Calculated properties

Within Stillinger-Weber (force field), Zn8S7Se in P3m1 (+1.5% biaxial strain in the (0001) plane) is found to have a mean atomic volume of 20 Å³/atom.
Within DFT (LDA), In3PAsBi in Imm2, orthorhombic (remark: without LO-TO splitting) is found to have a highest-frequency Γ mode without LO–TO splitting of 288 cm^-1.
Within DFT (PBEsol), zinc-blende ZnS (6 GPa) is found to have a static dielectric constant κ of 8. Experiment gives ZnS (F-43m) at ambient pressure a static permittivity of 8.32 (experimental value quoted from earlier work).
MoTiN2 in P-3m1, trigonal was studied in PET-OMAD-S (machine-learned potential), where its mean atomic volume equals 10 Å³/atom.